DFT results

Experimentally, BP (F-43m) has a band gap of 2.0 eV (300 K). Calculations on hexagonal BP (P63mc) with hybrid DFT (HSE06) yield a calculated band gap of 2.07 eV. With r²SCAN0, we obtain for SrPd7ClF15 (R3) a calculated band gap of 3.99 eV. Calculations on Zr2SeS3 (R-3m) with hybrid DFT (HSE06) yield a calculated band gap of 0.88 eV.